{"compound": "TiVO4", "system": "two-dimensional (2D) nanosheet", "method": "DFT (PBE)", "calculated band gap [eV]": 0.00}
{"compound": "cubic Ti4C3N", "space_group": "Pm-3m", "system": "on the lattice of Hf4C3N", "method": "DFT (PBEsol)", "calculated band gap [eV]": 0.00}
{"compound": "zinc-blende CdS", "method": "DFT (PBE)", "electron effective mass m* [m_0]": 0.12, "measured": "CdS (P63mc): electron mass 0.2 m_e (at Γ)"}
{"compound": "YAgSTe", "space_group": "Pmm2", "system": "-1% biaxial strain in the (001) plane", "method": "DFT (r2SCAN)", "calculated lowest direct bandgap [eV]": 0.853}
{"compound": "hexagonal WN2", "space_group": "P-6m2", "system": "-1% uniaxial strain along [1-100]", "method": "optB88-vdW", "strain-induced change in total energy [meV per atom]": 1.556, "uniaxial stress (tension positive) [GPa]": -5.175}
{"compound": "rhombohedral ordered Ta0.25Nb0.75N", "space_group": "R-3m", "system": "at 3 GPa", "method": "DFT (r2SCAN)", "D(E) averaged from about 0.2 eV below to about 0.2 eV above E_F [states/eV per atom]": 0.432}
{"compound": "trigonal ordered In0.5Al0.5Sb", "space_group": "P3m1", "system": "+0.5% biaxial strain in the (0001) plane", "method": "DFT (PBEsol)", "lowest zone-centre optic mode frequency (negative when imaginary) [cm⁻¹]": 35.97}
{"compound": "trigonal ordered MoSe1.5Te0.5", "space_group": "P3m1", "system": "-1.2% biaxial strain in the (0001) plane", "method": "HSE06@PBE", "calculated band gap [eV]": 1.04, "measured": "MoSe1.5Te0.5 (alloy, P63/mmc): optical gap 1.42 eV (1 layer, photoluminescence peak)"}
{"compound": "CdSeMoO6", "system": "two-dimensional (2D) nanosheet", "method": "DFT (PBEsol)", "ionization potential [eV]": 8.46}
{"compound": "cubic EuZnGa3", "space_group": "Pm-3m", "method": "PBE+U", "total magnetic moment per atom [Bohr magnetons per atom]": 0.47}
{"compound": "rock-salt ZrN", "space_group": "Fm-3m", "system": "+2% biaxial strain in the (001) plane, other dimensions held", "method": "PET-MAD-S 1.6 (machine-learned potential)", "remark": "without LO-TO splitting", "highest Γ-point phonon frequency [cm⁻¹]": 472}
{"compound": "WC-type WN", "method": "DFT (PBEsol)", "C13 [GPa]": 281.7, "C33 [GPa]": 748.2, "C44 [GPa]": 128.1}
{"compound": "hexagonal ordered W0.25Mo0.75Te2", "space_group": "P-6m2", "system": "+3% uniaxial strain along [1-100]", "method": "HSE06@PBE", "calculated band gap [eV]": 1.03}
{"compound": "monoclinic SiO2", "space_group": "Cc", "method": "PBE+D3", "calculated lowest direct bandgap [eV]": 5.793, "measured": "SiO2 (P42/mnm): optical gap 8.75 eV (single crystal, 290 K, optical absorption threshold)"}
{"compound": "Si5GeN8", "space_group": "Pm", "system": "+4.5% biaxial strain in the (001) plane, other dimensions held", "method": "GFN1-xTB (tight binding)", "hole conductivity effective mass (directional harmonic mean) [m_0]": 1.872, "strain-induced change in total energy [meV per atom]": 56.83, "avg. in-plane stress (+ = tension) [GPa]": 15.95}
{"compound": "monoclinic CoVP2O8", "space_group": "P2_1/m", "method": "PBE+U", "total magnetic moment per atom [Bohr magnetons per atom]": 0.17}
{"compound": "NaLiTaNbO6", "space_group": "R3", "system": "-3% biaxial strain in the (11-20) plane", "method": "DFT (PBE)", "atomic volume [Å³/atom]": 11.3}
{"compound": "EuGe2-type BaSi2", "system": "+1.5% shear strain between [11-20] and [0001]", "method": "DFT (PBE)", "remark": "without LO-TO splitting", "highest Γ-point phonon frequency [cm⁻¹]": 392, "measured": "BaSi2 (orthorhombic, Pnma): highest zone-centre phonon 486 cm⁻¹ (film, Raman microscopy)"}
{"compound": "monoclinic ordered In0.25Ga0.375Al0.375N", "space_group": "Pm", "system": "+1% biaxial strain in the (100) plane, other dimensions held", "method": "DFT (PBEsol)", "average distance from each atom to its closest neighbor [Å]": 1.948, "shortest bond length from In to its first coordination sphere [Å]": 2.098, "maximum first-shell bond length around indium [Å]": 2.169}
{"compound": "PdNi3Ge2Si2", "space_group": "Pm", "method": "MACE-MPA-0 (machine-learned potential)", "lowest zone-centre optic mode frequency (negative when imaginary) [cm⁻¹]": 103.9}
{"compound": "L12 Pd3Fe", "space_group": "Pm-3m", "method": "WC", "D(E) averaged from about 0.2 eV below to about 0.2 eV above E_F [states/eV per atom]": 0.815, "avg. Fermi velocity v_F [10⁵ m/s]": 3.101, "spin polarization ratio near the Fermi energy [%]": -45.67, "largest atomic spin magnetic moment [μB]": 3.322, "measured": "ordered moment 3.1 μB (Cu3Au type, for Fe, atomically ordered, neutron diffraction)"}
{"compound": "rhombohedral AuBiSSe", "space_group": "R3m", "system": "at 3 GPa", "method": "DFT (PBEsol)", "electron effective mass m* [m_0]": 0.19}
{"compound": "orthorhombic Ga2AsCl", "space_group": "Pmn2_1", "method": "DFT (r2SCAN)", "lowest zone-centre optic mode frequency (negative when imaginary) [cm⁻¹]": 42.16}
{"compound": "tetragonal HfZr2MoO8", "space_group": "P-4m2", "method": "DFT (PBE)", "D_calc [g cm⁻³]": 7.338, "average distance from each atom to its closest neighbor [Å]": 2.094, "unit-cell parameter a [Å]": 3.585, "cell length c [Å]": 10.30, "average of the 4 shortest interatomic distances from the Mo site [Å]": 2.086}
{"compound": "rhombohedral NiPt", "space_group": "R-3m", "system": "+1% biaxial strain in the (0001) plane", "method": "DFT (PBE)", "out-of-plane strain normal to (0001) [%]": -0.752}
{"compound": "trigonal ordered In0.75Ga0.25Te0.25Se0.75", "space_group": "P3m1", "system": "at 0.5 GPa", "method": "PBE+D3(BJ)", "atomic volume [Å³/atom]": 29.1}
{"compound": "trigonal Ge2Ga2Te5", "space_group": "P-3m1", "system": "-2.4% biaxial strain in the (0001) plane", "method": "DFT (LDA)", "remark": "doubtful: the k-mesh, or the interpolation on it, may be too coarse", "D(E) averaged from about 0.2 eV below to about 0.2 eV above E_F [states/eV per atom]": 0.415}
{"compound": "In2GaAlO6", "space_group": "R3", "method": "RPBE", "formation energy from the elements [eV atom⁻¹]": -1.77}
{"compound": "trigonal Cs2NaF3", "space_group": "P-3m1", "method": "DFT (PBEsol)", "electron effective mass m* [m_0]": 0.42}
{"compound": "CsCl-type PdIn", "system": "-2% uniaxial strain along [110]", "method": "DFT (PBEsol)", "D_calc [g cm⁻³]": 10.81, "average distance from each atom to its closest neighbor [Å]": 2.789, "shortest bond length from In to its first coordination sphere [Å]": 2.789, "maximum first-shell bond length around indium [Å]": 2.822, "average transverse strain [%]": 0.801}
{"compound": "Cu2AlGaO4", "space_group": "P-3m1", "system": "-3% biaxial strain in the (0001) plane", "method": "DFT (PBE)", "atomic volume [Å³/atom]": 10.3}
{"compound": "1T-SnSe2", "space_group": "P-3m1", "system": "+1.2% biaxial strain in the (0001) plane", "method": "PET-OMAD-S+D3(BJ) (machine-learned potential)", "remark": "doubtful: it relaxed to a cell whose proportions differ from the given one's by over 8%", "atomic volume [Å³/atom]": 23.4, "measured": "unstrained SnSe2 (P-3m1): volume 25.73 Å³/atom (diffraction)"}